Computed values

| Compound | Symmetry | System | Functional | Remark | Result | experimental value |
|---|---|---|---|---|---|---|
| ReMoB2 | I4_1md | - | MACE-MPA-0 (machine-learned potential) | - | E_form -0.3 eV atom⁻¹ | - |
| Cd4SSe2Te | P3m1 | (0001)-plane biaxial strain: +1%, cell clamped out of plane | Stillinger-Weber (force field) | - | strain energy E_s 2.074 meV/atom; mean in-plane stress σ_∥ (positive = tensile) 1.159 GPa | - |
| Ti7SiC8 | P3m1 | - | GFN1-xTB (tight binding) | - | volume per atom 11 A^3/atom | - |
| Al2CuRh | P4/mmm | - | SevenNet-0 (machine-learned potential) | doubtful: it relaxed to a cell whose proportions differ from the given one's by over 8%; without LO-TO splitting | maximum zone-center phonon frequency (no LO-TO splitting) 357 cm-1 | - |
| chromium diselenide (CrSe2) | P-3m1 | ε_biax = +1.5% in the (0001) plane | vdW-DF-cx | - | DOS near E_F (about ±0.2 eV) 0.575 states/eV per atom; Fermi-surface average of v_F 3.875 10⁵ m/s; spin polarization near E_F 66.61 %; highest spin magnetic moment among all atomic sites 2.515 Bohr magnetons | - |
| ZrCoBi | F-43m | - | GW (G0W0@PBE) | - | calculated electronic band gap 1.2 eV | - |
| Nb2TaHfN4 | P-6m2 | ordered P-6m2 structure with 40% unlike-atom pairs | DFT-PBEsol | - | calculated electronic band gap 0.0 eV | - |
| LiBSe2 | Cm | pressurized to 15 GPa | DFT-PBEsol | - | volume per atom 14 A^3/atom | - |
| Al2TeS | Fmmm | - | DFT-PBEsol | - | calculated electronic band gap 0.0 eV | - |
| Pb2Si4C3Ge3 | P3m1 | pressurized to 1 GPa | optB88-vdW | - | DOS near E_F (about ±0.4 eV) 0.194 states/eV per atom | - |
| ZrGe2SiO8 | C2 | ε_biax = -3% in the (001) plane | HSE06@PBE | - | calculated lowest direct band-gap energy E_dir 6.312 eV | - |
| Ni2PtFe | Pmmm | (001)-plane biaxial strain: +2.4%, cell clamped out of plane | AM05 | - | DOS near E_F (about ±0.2 eV) 1.119 states/eV per atom; Fermi-surface average of v_F 2.552 10⁵ m/s; spin polarization near E_F -60.65 %; highest spin magnetic moment among all atomic sites 2.887 Bohr magnetons | - |
| Sn3Pb4Se7 | R3m | - | MACE-MPA-0 (machine-learned potential) | without LO-TO splitting | maximum zone-center phonon frequency (no LO-TO splitting) 168 cm-1 | - |
| β-TaNO | - | +3% uniaxial deformation along [100] | revTPSS | - | calculated lowest direct band-gap energy E_dir 2.246 eV | unstrained TaNO (P21/c): smallest direct gap = 2.67 eV (powder, optical) |
| Cu2CoSnS4 | Fmm2 | +3% uniaxial strain along [001] | SevenNet-0 (machine-learned potential) | - | strain energy E_s 1.913 meV/atom; uniaxial stress σ (positive in tension) 1.075 GPa | - |
| Pb3La5Cl | P6_3/mcm | - | PET-OMat-S (machine-learned potential) | without LO-TO splitting | maximum zone-center phonon frequency (no LO-TO splitting) 193 cm-1 | - |
| Cu3AgO2 | R-3m | pressurized to 8 GPa | DFT-PBE | - | calculated lowest direct band-gap energy E_dir 0.833 eV | - |
| anatase titanium(IV) oxide | - | - | MACE-MPA-0 (machine-learned potential) | - | energy per atom referenced to the Pbca structure -14.72 meV/atom | - |
| AuCu2Zr | Fm-3m | - | DFT-PBE | - | E_form -0.3 eV atom⁻¹ | - |
| MnRhAsBi | P3m1 | - | DFT-PBE | - | mass density 9.186 g/cc; mean NN distance 2.610 Å; lattice parameter along the a axis 4.044 Å; cell parameter along the c axis 5.639 Å; average of the 7 shortest interatomic distances from the Mn site 2.745 Å | - |
| carborundum (SiC) | C2/m | - | PET-OMat-S (machine-learned potential) | - | Voigt–Reuss–Hill shear modulus 147.2 GPa; Young's modulus (Voigt–Reuss–Hill average) 348.8 GPa; Poisson's ratio ν_H in the Hill approximation 0.185; longitudinal sound velocity v_l (polycrystalline) 11.19 km/s; isotropic aggregate V_S 6.954 km/s; Debye temperature from elastic constants 1028 K | SiC (alpha, P63mc): shear modulus = 186 GPa (293 K); SiC (phase not stated): longitudinal speed of sound = 11.73 km/s (ultrasonic), transverse speed of sound = 7.54 km/s (ceramic, armour-grade tile, density 3.152 g/cm3, ultrasonic), Debye temperature = 1200 K (298 K); SiC (α (mainly 6H), P63mc): Poisson's ratio = 0.16 (ceramic, pressureless sintered with B, residual graphite, density 3.163 g/cm3, ultrasonic wave speeds); SiC (α, P63mc): Young's modulus = 483 GPa |
| HfWS2Se2 | Pm | - | r²SCAN+D3(BJ) | - | mass density 7.620 g/cc; mean NN distance 2.492 Å; lattice parameter along the a axis 5.946 Å; cell length b 3.370 Å; cell parameter along the c axis 12.72 Å; angle β between the conventional lattice vectors a and c 91.81 deg | - |
| Li4TeSeO8 | Amm2 | +1.5% biaxial strain in the (001) plane | MACE-MPA-0+D3(BJ) (machine-learned potential) | - | strain energy E_s 1.376 meV/atom; mean in-plane stress σ_∥ (positive = tensile) 1.231 GPa | - |
| zirconium(IV) telluride (ZrTe2) | Pa-3 | - | PBE+D3(BJ) | - | volume per atom 29 A^3/atom | - |